crystal & space group & case & theory & calculated band gap [eV] & experimental value \\
\hline
hcp Ru & P6$_3$/mmc, hexagonal & -0.75% uniaxial deformation along [11$\bar{2}$0] & OFR2 & 0.0 & unstrained Ru (P63/mmc): band gap = 0 eV (a metal, no gap) \\